{"compound": "SC16 GaAs", "space_group": "Pa-3", "method": "r²SCAN+rVV10", "volume [Å³/atom]": 20.8, "observed": "GaAs (F-43m): volume = 22.59 Å³/atom (diffraction)"}
{"compound": "MnIr3Al2", "space_group": "P-3m1", "method": "DFT-r2SCAN", "volume [Å³/atom]": 13.6}
{"compound": "Ir3Si2", "space_group": "R-3c", "system": "(10-14) surface", "method": "DFT-r2SCAN", "surface energy [J/m2]": 1.88}
{"compound": "CaMo2O4", "space_group": "Pnma", "method": "r²SCAN+U", "largest atomic moment [μB]": 1.67, "magnetisation [T]": 0.00, "lead of parallel spins over the best other order [meV per magnetic atom]": -120}
{"compound": "NaBO2", "space_group": "R-3c", "system": "temperature: 300", "method": "DFT-r2SCAN", "lattice thermal conductivity along c at 300 K by the Boltzmann equation in r2SCAN [W/(m K)]": 1.15}
{"compound": "ε-GaSe", "method": "DD-RSH-CAM with spin-orbit coupling", "computed excess of the least direct gap over the band gap by DD-RSH-CAM [eV]": 0.06}
{"compound": "VO2F", "space_group": "P63/m", "method": "DFT-r2SCAN", "density [g/cm³]": 2.93, "energy above competing phases [meV/atom]": 11, "cohesive energy [eV/atom]": 5.44}
{"compound": "K2MoO4", "space_group": "C2/m", "method": "DFT-HSE06", "computed least direct gap [eV]": 6.02}
{"compound": "Cu2ZnGeSe4", "space_group": "I-4", "system": "temperature: 300", "method": "Boltzmann equation in PET-MAD, on a structure that the potential relaxed and DFT didn't", "share of the lattice thermal conductivity that is tunnelling between modes at 300 K by the Boltzmann equation in a learned potential [%]": 2.30, "share of the heat-carrying phonons' scattering that is by four-phonon collisions at 300 K by the Boltzmann equation in a learned potential [%]": 14.7, "free path beyond which half of the heat is carried at 300 K by the Boltzmann equation in a learned potential [nm]": 150.2, "lattice thermal conductivity along a at 300 K by the Boltzmann equation in a learned potential [W/(m K)]": 5.22, "lattice thermal conductivity along b at 300 K by the Boltzmann equation in a learned potential [W/(m K)]": 5.22, "lattice thermal conductivity along c at 300 K by the Boltzmann equation in a learned potential [W/(m K)]": 5.68, "observed": "Cu2ZnGeSe4 (phase not stated): thermal conductivity = 3.21 W/(m K) (300 K)"}
{"compound": "BeAl2SiN4", "space_group": "I-4", "method": "r²SCAN+rVV10", "shear modulus [GPa]": 152, "Young's modulus [GPa]": 372}
{"compound": "Sr2Ta2O7", "space_group": "Fd-3m", "system": "(110)-oriented surface", "method": "DFT-r2SCAN", "remark": "may be polar", "surface energy [J/m2]": 1.56}
{"compound": "ilmenite-type ZnSnO3", "method": "DFT-r2SCAN", "formation energy [eV/atom]": -1.72}
{"compound": "Zr3GaB", "space_group": "Pm-3m", "method": "DFT-r2SCAN", "bulk modulus [GPa]": 121}
{"compound": "MgTe2", "space_group": "Pbca", "method": "DFT-HSE06", "computed band gap [eV]": 1.63}
{"compound": "wolframite-type ScNbO4", "space_group": "P2/c", "method": "DFT-HSE06", "computed least direct gap [eV]": 5.17, "computed band gap with spin-orbit coupling [eV]": 5.13, "observed": "band gap = 4.8 eV (monoclinic wolframite-type, powder, UV-vis diffuse reflectance)"}
{"compound": "K2Cd2(SO4)3", "space_group": "P213", "system": "(100)-oriented surface", "method": "DFT-r2SCAN", "ionization energy [eV]": 6.84}
{"compound": "rhombohedral BaTiO3", "space_group": "R3m", "method": "DFT-PBEsol", "formation energy [eV/atom]": -3.22, "observed": "BaTiO3 (P4mm): formation enthalpy = -1659.8 kJ/mol, or -3.4405 eV/atom (298 K)"}
{"compound": "Cu2GaAlSe4", "space_group": "P-4m2", "system": "temperature: 300", "method": "Boltzmann equation in PET-MAD, on a structure that the potential relaxed and DFT didn't", "mean lattice thermal conductivity at 300 K by the Boltzmann equation in a learned potential [W/(m K)]": 6.53, "lattice thermal conductivity in its best direction at 300 K by the Boltzmann equation in a learned potential [W/(m K)]": 7.03, "lattice thermal conductivity in its worst direction at 300 K by the Boltzmann equation in a learned potential [W/(m K)]": 5.53, "ratio of the best direction's lattice thermal conductivity to the worst's at 300 K by the Boltzmann equation in a learned potential": 1.27, "mean lattice thermal conductivity with one isotope of each element at 300 K by the Boltzmann equation in a learned potential [W/(m K)]": 6.62, "mean width of the phonons, as a share of their frequency, at 300 K by the Boltzmann equation in a learned potential [%]": 2.06}
{"compound": "Cu2BeSiSe4", "space_group": "I-4", "method": "DD-RSH-CAM with spin-orbit coupling", "computed band gap [eV]": 2.80}
{"compound": "RaTaNbSe4", "space_group": "Pm", "method": "DFT-HSE06", "volume [Å³/atom]": 26.3}
{"compound": "Os4GaSi3", "space_group": "P4/mmm", "system": "(110)-oriented surface", "method": "DFT-PBEsol", "work function [eV]": 5.09}
{"compound": "AgGaSn2P4", "space_group": "I-4", "system": "temperature: 300, grain: 50", "method": "DFT-r2SCAN", "lattice thermal conductivity along c at 300 K by the Boltzmann equation in r2SCAN [W/(m K)]": 13.96, "share of the lattice thermal conductivity in r2SCAN at 300 K that is left in grains of 50 nm [%]": 26}
{"compound": "Sc2ZnAl", "space_group": "Fm-3m", "method": "r²SCAN+rVV10", "shear modulus [GPa]": 53, "Young's modulus [GPa]": 132}
{"compound": "YAuO2", "space_group": "R-3m", "method": "r²SCANh, of the electrons alone, at long wavelengths", "birefringence": 0.110, "refractive index": 2.204}